{"formula": "ordered TaAs0.25P0.75", "sg": "No. 5", "xc": "DFT (PBEsol)", "density [g/cm³]": 11.67, "mean distance to the nearest neighbour [Å]": 2.519, "lattice constant a [Å]": 4.727, "lattice constant b [Å]": 11.35, "lattice constant c [Å]": 4.729, "β of the conventional cell [°]": 90.35}
{"formula": "InAl2N3", "sg": "No. 119", "xc": "DFT (PBEsol)", "elastic constant C33 [GPa]": 232.8, "elastic constant C44 [GPa]": 122.7, "Poisson's ratio (Hill average)": 0.287, "Vickers hardness (empirical estimate) [GPa]": 13.27, "longitudinal speed of sound in a polycrystal [km/s]": 7.776, "transverse speed of sound in a polycrystal [km/s]": 4.248}
{"formula": "YGa2", "sg": "P6/mmm", "case": "at 4 GPa", "xc": "DFT (PBEsol)", "density of states within about 0.2 eV of the Fermi level [states/eV per atom]": 0.441, "mean Fermi velocity [10⁵ m/s]": 6.000, "Drude plasma energy (mean over directions) [eV]": 4.912, "Drude plasma energy (in the basal plane) [eV]": 5.282, "Drude plasma energy (along c) [eV]": 4.072, "resistivity times mean free path, ρλ (mean over directions) [10⁻¹⁶ Ω m²]": 14.31}
{"formula": "rock-salt LaP", "sg": "No. 225", "case": "-1.5% [001] uniaxial strain", "xc": "PBE+D3", "density of states within about 0.2 eV of the Fermi level [states/eV per atom]": 0.098, "energy relative to the unstrained cell [meV/atom]": 3.428, "uniaxial stress, positive in tension [GPa]": -2.696}
{"formula": "LiZnPS4", "sg": "I-4", "case": "at 1.5 GPa", "expt.": "LiZnPS4 (I-4) at ambient pressure: band gap 3.38 eV (powder, optical gap)", "xc": "hybrid DFT (HSE06)", "calculated band gap [eV]": 3.7}
{"formula": "stishovite (SiO2)", "sg": "P42/mnm", "case": "+2% uniaxial strain along [100], other dimensions held", "xc": "RPBE+D3", "energy relative to the unstrained cell [meV/atom]": 3.429, "uniaxial stress, positive in tension [GPa]": 7.429}
{"formula": "AuAg2In", "sg": "No. 164", "xc": "DFT (PBEsol)", "density of states within about 0.2 eV of the Fermi level [states/eV per atom]": 0.298, "mean Fermi velocity [10⁵ m/s]": 10.38, "shear modulus (Hill average) [GPa]": 19.89, "Young's modulus (Hill average) [GPa]": 56.07, "elastic constant C11 [GPa]": 118.4, "elastic constant C12 [GPa]": 94.08}
{"formula": "MoTaC2", "sg": "No. 164", "xc": "DFT (PBEsol)", "elastic Debye temperature [K]": 626.9}
{"formula": "RbYS2", "sg": "No. 166", "expt.": "volume 26.95 Å³/atom (302 K, diffraction)", "xc": "WC", "volume [Å³ per atom]": 27}
{"formula": "zinc-blende ZnO", "case": "pressure: 15 GPa", "expt.": "ZnO (phase not stated) at ambient pressure: electron mass 0.27 m_e (4 K)", "xc": "WC", "electron effective mass [electron masses]": 0.14}
{"formula": "hexagonal Li3Sb", "sg": "P63/mmc", "expt.": "volume 19.88 Å³/atom (diffraction)", "xc": "DFT (PBE)", "volume [Å³ per atom]": 20}
{"formula": "cubic SrCl2", "expt.": "shear modulus 14.34 GPa (fluorite, 300 K, Hill average of single-crystal constants, pulse ultrasonic elastic constants), C11 70.2 GPa, C12 16.4 GPa (195 K, ultrasonic pulse echo)", "xc": "DFT (PBEsol)", "hole mass (harmonic mean over directions) [m_e]": 1.010, "shear modulus (Hill average) [GPa]": 14.96, "Young's modulus (Hill average) [GPa]": 39.70, "elastic constant C11 [GPa]": 72.79, "elastic constant C12 [GPa]": 20.84}
{"formula": "zinc-blende CdTe", "sg": "F-43m", "case": "at 4.5 GPa", "expt.": "CdTe (zincblende, F-43m): bulk modulus 42 GPa (powder, high-pressure XRD)", "xc": "DFT (PBEsol)", "bulk modulus [GPa]": 62}
{"formula": "c-BN", "expt.": "BN (hexagonal layered, P63/mmc): smallest direct gap 6.36 eV (film, 300 K, photocurrent excitation spectroscopy)", "xc": "WC", "calculated smallest direct gap [eV]": 8.828}
{"formula": "CoCuAl3", "sg": "No. 156", "xc": "PW91", "density of states within about 0.2 eV of the Fermi level [states/eV per atom]": 0.275}
{"formula": "Ba2PI", "sg": "No. 166", "xc": "PET-OMat-S+D3(BJ) (machine-learned potential)", "remark": "doubtful", "mean lattice thermal conductivity at 300 K [W/(m K)]": 1.855, "lattice thermal conductivity across the c axis at 300 K [W/(m K)]": 2.067, "lattice thermal conductivity along the c axis at 300 K [W/(m K)]": 1.430, "mean lattice thermal conductivity at 300 K with a single isotope of each element [W/(m K)]": 1.858}
{"formula": "Li2CN2", "sg": "No. 139", "case": "+2% strain along [001], no Poisson relaxation", "xc": "GW (G₀W₀@PBEsol)", "calculated smallest direct gap [eV]": 5.954}
{"formula": "Zr2Ag", "sg": "No. 139", "xc": "AM05", "density of states within about 0.2 eV of the Fermi level [states/eV per atom]": 0.619, "mean Fermi velocity [10⁵ m/s]": 4.165}
{"formula": "HAlO2", "sg": "No. 31", "case": "+3% equibiaxial strain in (001), other strain components zero", "xc": "DFT (PBE)", "electron effective mass [electron masses]": 0.37}
{"formula": "antifluorite K2Se", "case": "keeping the K2S lattice", "xc": "DFT (r2SCAN)", "calculated smallest direct gap [eV]": 3.018}
{"formula": "Li2O", "sg": "Fm-3m", "xc": "DFT (PBE)", "hole mass (harmonic mean over directions) [m_e]": 1.366}
{"formula": "BeTe", "sg": "F-43m", "case": "at 2 GPa", "expt.": "BeTe (zinc blende, F-43m) at ambient pressure: smallest direct gap 4.1 eV (300 K, optical reflection)", "xc": "HSEsol", "calculated smallest direct gap [eV]": 4.443}
{"formula": "RuNbN2", "sg": "P-3m1", "xc": "DFT (r2SCAN)", "volume [Å³ per atom]": 11}
{"formula": "L12 ScGa3", "sg": "No. 221", "case": "-2.25% equibiaxial strain in (111), other strain components zero", "xc": "DFT (r2SCAN)", "remark": "without LO-TO splitting", "highest zone-center phonon [cm⁻¹]": 282}
{"formula": "cubic K3Bi", "xc": "DFT (PBEsol)", "shear modulus (Hill average) [GPa]": 6.84, "Young's modulus (Hill average) [GPa]": 17.46, "elastic constant C11 [GPa]": 16.00, "elastic constant C12 [GPa]": 11.57, "elastic constant C44 [GPa]": 13.87}
{"formula": "zinc-blende MgSe", "expt.": "MgSe (rocksalt, Fm-3m): formation enthalpy -272.3 kJ/mol (298 K)", "xc": "SCAN", "formation energy [eV per atom]": -1.4}
{"formula": "L12 LaPd3", "sg": "No. 221", "case": "-3.6% equibiaxial strain in (001), other strain components zero", "xc": "DFT (r2SCAN)", "remark": "doubtful", "density of states within about 0.2 eV of the Fermi level [states/eV per atom]": 0.215}
{"formula": "RhNiAg2", "sg": "No. 123", "xc": "MACE-MPA-0 (machine-learned potential)", "formation energy [eV per atom]": 0.3}
{"formula": "rock-salt NaCl", "sg": "Fm-3m", "case": "at 6 GPa", "expt.": "NaCl (Fm-3m) at ambient pressure: volume 21.99 Å³/atom (293 K, diffraction)", "xc": "DFT (PBE)", "volume [Å³ per atom]": 19}
{"formula": "2H-SiC", "case": "+1.6% equibiaxial strain in (0001), other strain components zero", "expt.": "unstrained SiC (3C, F-43m): smallest direct gap 6.0 eV (298 K)", "xc": "DFT (r2SCAN)", "calculated smallest direct gap [eV]": 4.284}
{"formula": "TiAgIr2", "sg": "No. 123", "xc": "DFT (PBEsol)", "formation energy [eV per atom]": -0.3}
{"formula": "ZrCO4", "sg": "No. 141", "xc": "DFT (LDA)", "bulk modulus [GPa]": 238}